Calculated properties

When MnIr5 in Cmmm is calculated with r²SCAN, the formation enthalpy is -0.16 eV atom⁻¹. When Hf6ScInN2 in Amm2 is calculated with r²SCAN, the formation enthalpy is -0.84 eV atom⁻¹. We ran PET-OMAD-S (machine-learned potential) on Ba2NI in R-3m and found that its B0 is 37 GPa. We ran r²SCAN on Nb5W2 in R-3m and found that its average volume per atom is 17.3 Å^3/atom. We ran PET-MAD-S 1.6+D3(BJ) (machine-learned potential) on RbCs4AuP2 in R-3m and found that its formation enthalpy is -0.47 eV atom⁻¹. We ran r²SCAN on Sr2HfO4 in Pbam (-1.5% biaxial strain in the (001) plane) and found that its average volume per atom is 14.5 Å^3/atom. We ran GGA-PBEsol on Ti3HfAl2C2 in P3m1 (remark: without LO-TO splitting) and found that its highest optical phonon frequency at Γ is 650 cm-1. We ran r²SCAN on Heusler TiCo2Al (+3.6% biaxial strain in the (001) plane) and found that its frequency of the lowest Γ-point optical mode (negative values denote imaginary frequencies) is 206.3 cm-1. We ran PET-OMat-S (machine-learned potential) on Fe2GaGe in Fm-3m (remark: without LO-TO splitting) and found that its highest optical phonon frequency at Γ is 233 cm-1. When LaAu2Si2 in I4/mmm is calculated with PET-MAD-S 1.6 (machine-learned potential) (remark: without LO-TO splitting), the highest optical phonon frequency at Γ is 477 cm-1. When NaBaHgSb in F-43m is calculated with PET-OMAD-S (machine-learned potential), the frequency of the lowest Γ-point optical mode (negative values denote imaginary frequencies) is 48.14 cm-1, the κl,avg (300 K) is 0.434 W/(m·K) and the isotropic average of the lattice thermal conductivity tensor at 300 K in the absence of isotopic disorder is 0.435 W/(m·K). We ran PET-OMAD-S (machine-learned potential) on ordered GaP0.2As0.8 in I-4m2 and found that its frequency of the lowest Γ-point optical mode (negative values denote imaginary frequencies) is 57.48 cm-1, its κl,avg (300 K) is 23.27 W/(m·K), its κL perpendicular to c at 300 K is 26.25 W/(m·K) and its isotropic average of the lattice thermal conductivity tensor at 300 K in the absence of isotopic disorder is 23.60 W/(m·K). Experimentally, GaP0.2As0.8 (alloy, F-43m) has a thermal conductivity of 0.2 W/(cm K), or 20 W/(m K) (polycrystal, 273 K, Te-, Se- or Si-doped, n = 2-4e18 cm-3). When HfTaNbC3 in Imm2 is calculated with r²SCAN, the frequency of the lowest Γ-point optical mode (negative values denote imaginary frequencies) is 131.9 cm-1. When HfMoSe2Te2 in P-6m2 is calculated with rVV10 (remark: without LO-TO splitting), the highest optical phonon frequency at Γ is 297 cm-1. We ran GGA-PBEsol on Mo2AuC in R-3m (on the lattice of Nb2AuC) and found that its average DOS within approximately ±0.2 eV of the Fermi level is 0.700 states/eV per atom, its average Fermi velocity is 3.803 10⁵ m/s, its intraband plasma frequency ωp (isotropic average) is 4.602 eV, its ħω_p,ab is 4.549 eV, its unscreened plasma frequency along c is 4.706 eV and its directionally averaged resistivity–mean free path product is 10.01 10⁻¹⁶ Ω m². We ran PET-OMat-S (machine-learned potential) on Hf3Sc2Zn in P4/mmm and found that its B0 is 81 GPa. We ran PET-OMat-S (machine-learned potential) on GeSi8C in R3m (on the lattice of SnSi8C) (remark: without LO-TO splitting) and found that its highest optical phonon frequency at Γ is 689 cm-1. When LaYRuPd in F-43m is calculated with PBEsol+DMFT, the largest long-lived d-shell local moment in the paramagnetic state is 0.086 Bohr magnetons, the instantaneous d-shell moment (maximum over sites) is 1.477 Bohr magnetons and the quasiparticle mass renormalisation is 1.090. When ZrTi2AgN in P4/mmm is calculated with PBEsol+DMFT, the largest long-lived d-shell local moment in the paramagnetic state is 0.283 Bohr magnetons, the instantaneous d-shell moment (maximum over sites) is 1.613 Bohr magnetons and the quasiparticle mass renormalisation is 1.308. When AuLiCuPSe4 in I-4 (+1.5% uniaxial strain along [001]) is calculated with HSE, the lattice constant a is 5.726 Å, the c-axis lattice parameter is 10.97 Å, the density is 5.671 g/cm^3, the nearest-neighbor distance averaged over all atoms is 2.345 Å, the shortest Cu nearest-neighbour distance is 2.430 Å and the maximum first-shell Cu–neighbour separation r_max is 2.430 Å. When WTaRu6 in P-6m2 is calculated with r2SCAN+D3(BJ)+SOC, the average volume per atom is 14.1 Å^3/atom. When BaSbO3 in R-3 (on the lattice of BaBiO3) is calculated with QSGW, the theoretical band gap is 2.37 eV. Experiment gives unstrained BaSbO3 (breathing-distorted cubic perovskite, Fm-3m) a smallest direct gap of 2.54 eV (powder, 300 K, diffuse reflectance spectroscopy). We ran PET-MAD-S 1.6 (machine-learned potential) on cubic Ti3Sb (remark: without LO-TO splitting) and found that its highest optical phonon frequency at Γ is 303 cm-1. When beta-BaZrF6 (+1.5% biaxial strain in the (001) plane) is calculated with HSE, the frequency of the lowest Γ-point optical mode (negative values denote imaginary frequencies) is 40.59 cm-1.